Computed values

bcc Ba
functional: DFT-LDA
VRH Poisson's ratio: 0.141
experiment: Poisson's ratio 0.28 (bcc, polycrystal, derived from measured elastic moduli)

rock-salt KCl in Fm-3m
functional: DFT-LDA
VRH Poisson's ratio: 0.294
longitudinal wave speed cL in a polycrystal: 4.284 km/s
transverse sound velocity vt of the polycrystalline aggregate: 2.316 km/s
elastic Debye temperature θD: 252.6 K
experiment: Poisson's ratio 0.279 (295 K, Voigt-Reuss-Hill average of measured elastic constants), longitudinal speed of sound 3.947 km/s (rock salt, single crystal, 298 K, Hill average of single-crystal elastic constants, ultrasonic pulse), transverse speed of sound 2.175 km/s (295 K, Voigt-Reuss-Hill average of measured elastic constants), Debye temperature 235 K (limit as T approaches 0 K)

face-centered cubic Co
functional: DFT (PBE)
remark: doubtful
VRH Poisson's ratio: 0.295
longitudinal wave speed cL in a polycrystal: 6.231 km/s
experiment: Poisson's ratio 0.337 (β (fcc), 298 K); Co (P63/mmc): longitudinal speed of sound 5.732 km/s

diamond-cubic Ge
functional: DFT (PBEsol)
VRH Poisson's ratio: 0.212
empirically estimated Vickers hardness: 7.259 GPa
longitudinal wave speed cL in a polycrystal: 4.990 km/s
transverse sound velocity vt of the polycrystalline aggregate: 3.016 km/s
elastic Debye temperature θD: 349.9 K
experiment: Poisson's ratio 0.27 (298 K), Vickers hardness 780 kgf/mm², or 7.65 GPa (diamond), longitudinal speed of sound 5.18 km/s (293 K), transverse speed of sound 3.26 km/s, Debye temperature 378 K (diamond cubic, calorimetric, from low-temperature heat capacity)

cubic perovskite PbZrO₃
functional: LAK
VRH Poisson's ratio: 0.281
longitudinal wave speed cL in a polycrystal: 5.943 km/s
transverse sound velocity vt of the polycrystalline aggregate: 3.279 km/s
elastic Debye temperature θD: 443.6 K

bcc Ta
functional: DFT (PBEsol)
VRH Poisson's ratio: 0.344
longitudinal wave speed cL in a polycrystal: 4.236 km/s
experiment: Poisson's ratio 0.35 (annealed), longitudinal speed of sound 4.113 km/s (298 K, quasi-isotropic)

C15 CaIr2 in Fd-3m
functional: DFT (PBE)
VRH Poisson's ratio: 0.334
longitudinal wave speed cL in a polycrystal: 4.404 km/s
transverse sound velocity vt of the polycrystalline aggregate: 2.201 km/s
elastic Debye temperature θD: 279.7 K

LiPbH₃ in Pm3̄m, cubic
functional: DFT (PBEsol)
VRH Poisson's ratio: 0.290
longitudinal wave speed cL in a polycrystal: 3.337 km/s
transverse sound velocity vt of the polycrystalline aggregate: 1.815 km/s
elastic Debye temperature θD: 275.6 K